Calculated properties

## tetragonal MoCu2Al (No. 123)
DFT-PBEsol results
c13: 158.7 GPa
c33: 205.1 GPa
c44: 151.6 GPa
polycrystalline Poisson's ratio ν (Hill average): 0.302
longitudinal wave speed cL in a polycrystal: 6.043 km/s
aggregate shear-wave velocity VS: 3.217 km/s

## tetragonal Ti4CoZn3 (No. 123)
PET-OMat-S (machine-learned potential) results
shear modulus (VRH average): 32.67 GPa
Young's modulus (Voigt–Reuss–Hill average): 89.84 GPa
c11: 146.2 GPa
c12: 103.4 GPa
c13: 112.1 GPa
c33: 130.6 GPa

## trigonal Au5Ag4Bi (No. 156)
r2SCAN+SOC results
D(E) averaged from about 0.2 eV below to about 0.2 eV above EF: 0.313 states/eV per atom

## NiCo2S4 (Fd-3m), -1% biaxial strain in the (001) plane
DFT-PBEsol results
D(E) averaged from about 0.4 eV below to about 0.4 eV above EF: 0.516 states/eV per atom
elastic strain energy: 2.358 meV atom⁻¹
mean in-plane stress σ∥ (positive = tensile): -2.620 GPa

## orthorhombic La4Ir3Ge (No. 25), at 3 gigapascals
MACE-MPA-0 (machine-learned potential) results
atomic volume: 23.9 Å³/atom

## cubic RbKZnTe (No. 216)
DFT-PBEsol results
atomic volume: 35.8 Å³/atom

## Ti3Ru5 (Cmmm)
MACE-MPA-0 (machine-learned potential) results
lowest optical phonon frequency at Γ (imaginary shown as negative): 59.95 cm⁻¹

## orthorhombic BeZn3SeTe3 (No. 38)
MACE-MPA-0+D3(BJ) (machine-learned potential) results
ΔHf: -0.43 eV per atom

## R-phase BFO
DFT-HSE06 results
atomic volume: 12.6 Å³/atom
measured: volume = 12.48 Å³/atom (diffraction)

## monoclinic ZnAl2SnN4 (No. 6), +2% equibiaxial strain in (001)
HSE06@PBE results
computed VBM–CBM gap: 2.07 eV

## hexagonal BaCu2Ge (No. 194)
DFT-r2SCAN results
D_calc: 6.352 g/cm3
mean nearest-neighbour distance: 2.646 Å
cell length a: 4.257 Å
unit-cell edge length c: 11.23 Å
mean Cu-site bond distance (CN = 6): 2.514 Å

## monoclinic TiNiAl6 (No. 12), at 10 gigapascals
MACE-MPA-0 (machine-learned potential) results
remark: doubtful: it relaxed to a cell whose proportions differ from the given one's by over 8%
atomic volume: 13.9 Å³/atom

## ZrTi2Pt2NiGe3 (P1), P1 order with 56% unlike pairs
DFT-HSE06 results
computed VBM–CBM gap: 1.11 eV

## AlB2-type tantalum diboride, fixed MoB2 cell
DFT-PBEsol results
θD^el: 688.4 K
measured: unstrained TaB2 (P6/mmm): Debye temperature = 452 K (calorimetric, low-temperature heat capacity)

## AlMo5 (Cmmm), -0.75% biaxial strain in the (010) plane
DFT-PBEsol results
atomic volume: 15.1 Å³/atom

## cubic Cu6TiWSe8 (No. 216)
PET-OMAD-S (machine-learned potential) results
bulk modulus K: 56 GPa